Calculated properties

Task: estimate the r2SCAN+U result for CrFe3Ni2O24P6 (R3).
Answer: magnetisation 0.16 T

Task: estimate the HSE06 hybrid DFT result for Hg3MoF6 (C2/m).
Answer: calculated band gap 0.00 eV

Task: estimate the r2SCAN+U result for CoF5Y (C2/c).
Answer: volume 14.7 Å³/atom

Task: estimate the r2SCAN meta-GGA result for LuO4V (Cmcm).
Answer: bulk modulus 81 GPa
Experiment gives LuO4V (I41/amd) a bulk modulus of 147 GPa (powder, high-pressure X-ray diffraction in methanol-ethanol).

Task: estimate the r2SCAN meta-GGA result for GeNb3(PO4)6 (R3).
Answer: elastic constant (C11) 139 GPa, elastic constant (C12) 20.2 GPa, elastic constant (C13) 49.3 GPa, elastic constant (C33) 70.8 GPa, elastic constant (C44) 53.0 GPa and elastic constant (C14) -9.1 GPa

Q: What does r2SCAN+rVV10 give for CuF6Ta (C2/m)?
A: The electron mass (at 2° from [10−1]) is 2.9 m_e, the electron mass (along b) is 8.1 m_e and the electron mass (at 7° from [101]) is 12 m_e.

Task: estimate the r2SCAN+U result for CaNa2O4U (P2/m).
Answer: electron density of states mass 6.3 m_e, effective density of conduction states at 300 K 3.9e+20 per cm³, distance to the next conduction band of its spin 0.00 eV, distance to the conduction bottom of the other spin 0.28 eV, hole mass 7.8 m_e and hole density of states mass 8.2 m_e

Q: What does r2SCAN meta-GGA give for CoInNbRu (F-43m)?
A: The interband ε2 (3 eV) is 33 and the interband ε2 (5 eV) is 9.7.

Q: What does r2SCAN meta-GGA give for LaPt2SbAs (P4/nmm)?
A: The states at the Fermi level is 0.28 per eV per atom.

Task: estimate the r2SCAN meta-GGA result for Ag5CaO6Sb (P-31c).
Answer: formation energy -1.10 eV/atom

Task: estimate the r2SCAN meta-GGA result for Al4FeSc (Pmma) (remark: metallic, and in good metals electrons carry most of the heat).
Answer: bulk over shear modulus 1.47, longitudinal sound speed 7.23 km/s, transverse sound speed 4.32 km/s, mean sound speed 4.78 km/s, Debye temperature 563 K and minimum lattice thermal conductivity 1.4 W/(m K)

Q: What does r2SCAN meta-GGA give for CsIMoO6 (Pna21)?
A: The bulk modulus is 35 GPa.